Tl2Ag2SiSe4 (Ibam, #72) / r2SCAN meta-GGA / volume 27 Å³/atom
TlYO2 (R-3m) / r2SCAN meta-GGA / ΔHf -2.6 eV/atom
CsSrH3 (Pm-3m) / r2SCAN meta-GGA / total magnetic moment per atom 0.0 μB per atom
LiLu2In (Fm-3m, #225) / isotropic Eliashberg theory in PBEsol / superconducting transition temperature from isotropic Eliashberg theory 0.0 K
TlReO4 (I-42m) / r2SCAN meta-GGA / density ρ 6.16 g cm⁻³ / cohesive energy Ec 5.12 eV/atom [measured: TlReO4 (phase not stated): density 6.89 g/cm³]
MnTe (manganese(II) telluride) (P63/mmc, #194) / r2SCAN+rVV10 / volume 24 Å³/atom [measured: MnTe (Fm-3m): volume 26.73 Å³/atom (diffraction)]
CoRu2Al3Ge2 (P-1, #2) / r2SCAN meta-GGA / volume 14 Å³/atom
Ra2SrHf3O9 (Fmmm, #69) / r2SCAN meta-GGA (remark: without LO-TO splitting) / maximum zone-center phonon frequency (no LO-TO splitting) 817 cm^-1
YIr3B (Pm-3m, #221) / r2SCAN meta-GGA / average C_abs/V of a small sphere in water (λ = 700–1350 nm) 4.7 μm² per μm³ / average C_abs/V of a small sphere in water (λ = 400–700 nm) 9.6 μm² per μm³
CsGaO2 (Fd-3m, #227) / r2SCAN meta-GGA / ΔHf -1.9 eV/atom
Pt3HgTl2 (P6/mmm, #191) / r2SCAN+rVV10 / density ρ 15.61 g cm⁻³ / cohesive energy Ec 4.09 eV/atom / electronic density of states at the Fermi level N(EF) 0.382 per eV per atom
VCoP2 (P-3m1, #164) / r2SCAN meta-GGA / total magnetic moment per atom 0.0 μB per atom
ThNi4Ge12 (Im-3, #204) / r2SCAN meta-GGA / volume 17 Å³/atom
AuAsTe2 (P3m1, #156) / HSE06 hybrid DFT / volume 28 Å³/atom
CuGaGe2P4 (P-42m, #111), temperature: 300 / Boltzmann equation in PET-MAD, on a structure that the potential relaxed and DFT didn't / κC/(κP + κC) at 300 K (phonon BTE, ML potential) 0.0 % / four-phonon scattering fraction for heat-carrying phonons at 300 K (BTE, MLIP) 14 % / phonon MFP at 50% of cumulative κL at 300 K from the Boltzmann transport equation with an MLIP 361.4 nm
La2IrIn8 (P4/mmm, #123) / linear response in PBEsol / electron-phonon mass enhancement parameter λ 0.34